Calculated properties

crystal & space group & system & observed & functional & remark & result \\
\hline
NaLiTe & P4/nmm, tetragonal & - & - & r2SCAN meta-GGA & - & ρ$_{calc}$ 3.491 g cm⁻³; nearest-neighbor distance averaged over all atoms 2.919 angstrom; unit-cell edge length a 4.517 angstrom; unit cell dimension c 7.345 angstrom; average distance from the Na site to its 9 nearest neighbors 3.330 angstrom \\
Ba$_{2}$CuAgCd$_{2}$S$_{5}$ & Cm, monoclinic & (001) in-plane biaxial strain of +0.75% & - & r2SCAN meta-GGA & - & elastic strain energy 0.766 meV/atom; average in-plane stress (tensile positive) 0.693 GPa \\
TlInCd2F4Cl2 & I4mm & at 2 GPa & - & r2SCAN meta-GGA & without LO-TO splitting & ω$_{max}$(Γ) 436 1/cm \\
ScIn2N3 & P3m1 & -2% biaxial strain in the (0001) plane & - & HSE06 hybrid DFT & - & computed electronic band gap 1.67 eV \\
MgO & Fm$\bar{3}$m, cubic & - & volume 9.28 Å³/atom (77 K, diffraction) & BLYP & - & cell volume per atom 9.7 Å³ per atom \\
Heusler Fe$_{2}$GaV & - & - & - & HSE06 hybrid DFT & - & cell volume per atom 11.2 Å³ per atom \\
Ca$_{2}$HgF$_{6}$ & Immm, orthorhombic & (001) in-plane biaxial strain of -2.4% & - & r2SCAN meta-GGA & - & cell volume per atom 13.4 Å³ per atom \\
Ru$_{2}$CuAl & Pmmm, orthorhombic & - & - & r2SCAN meta-GGA & - & E$_{f}$ -0.08 eV atom⁻¹ \\
ordered Ge$_{0.625}$Si$_{0.375}$ & Pm, monoclinic & - & - & MACE-MPA-0 (machine-learned potential) & - & cell volume per atom 22.2 Å³ per atom \\
BaCa$_{2}$P$_{2}$ & P$\bar{3}$m1, trigonal & +3% uniaxial strain parallel to [11$\bar{2}$0] & - & GGA-PBEsol & - & elastic strain energy 4.263 meV/atom; uniaxial stress (tension positive) 1.544 GPa \\
Zn2CdHg3O6 & P1 & - & - & PBEsol+D3(BJ) & doubtful: it includes the strain energy of another functional's geometry & E$_{f}$ -0.76 eV atom⁻¹ \\
Ni3Ge & P63/mmc & -2.4% uniaxial strain along [1-100] & - & r2SCAN meta-GGA & - & average transverse strain 0.772 % \\
La$_{3}$CAs & Pm$\bar{3}$m, cubic & - & - & PET-MAD-S 1.6 (machine-learned potential) & without LO-TO splitting & ω$_{max}$(Γ) 228 1/cm \\
TiCoS2 & P-31m & - & - & r²SCAN+rVV10 & - & cell volume per atom 15.0 Å³ per atom \\
BaGa$_{2}$Se$_{2}$Te$_{2}$ & Cccm, orthorhombic & - & - & PET-OMAD-S (machine-learned potential) & - & arithmetic mean of the Voigt and Reuss shear moduli 14.95 GPa; modulus of elasticity (Hill average) 37.46 GPa; Poisson's ratio (Voigt–Reuss–Hill average) 0.253; longitudinal acoustic velocity (polycrystalline average) 2.948 km/s; transverse wave speed c$_{T}$ in a polycrystalline solid 1.695 km/s; Debye temperature (elastic) 177.5 K \\
triclinic RbCdSbBr₃Cl₃ & #1 & uniaxial strain ∥ [100]: +1.6% & - & r2SCAN meta-GGA & - & elastic strain energy 0.357 meV/atom; uniaxial stress (tension positive) 0.200 GPa \\
Al$_{3}$BN$_{2}$As$_{2}$ & P3m1, trigonal & constrained to the Al$_{3}$BN$_{2}$P$_{2}$ lattice & - & rMS-RPBEl & - & computed electronic band gap 0.00 eV \\
Sr2CdO2Br2 & C2/m & - & - & MACE-MPA-0 (machine-learned potential) & - & E$_{f}$ -2.20 eV atom⁻¹ \\
Li2ZnSi & F-43m & - & - & WC & - & computed E$_{g}$^dir 1.280 eV \\
BaSr$_{5}$SSe$_{3}$Te$_{2}$ & Cm, monoclinic & - & - & evGW0@r²SCAN & - & computed electronic band gap 3.21 eV \\
Ti2Mo2S5Te3 & P3m1 & +0.75% uniaxial strain along [1-100] & - & r²SCAN+D3(BJ) & - & unit-cell edge length a 3.387 angstrom; ρ$_{calc}$ 5.408 g cm⁻³; nearest-neighbor distance averaged over all atoms 2.495 angstrom; shortest bond length from Mo to its first coordination sphere 2.427 angstrom; longest Mo bond length in the first coordination shell 2.716 angstrom; average transverse strain -0.255 % \\
Rb$_{2}$AsCl$_{5}$ & I4mm, tetragonal & - & - & GGA-PBEsol & - & ε(0) 7.7 \\
ordered TiSe$_{1.25}$Te$_{0.75}$ & P3m1, trigonal & - & - & BEEF-vdW & - & near-Fermi-level density of states (DOS, window half-width ≈ 0.4 eV) 0.653 states/eV per atom \\
LuLiSTe & R-3m & - & - & DFT-LDA & - & E$_{f}$ -1.54 eV atom⁻¹ \\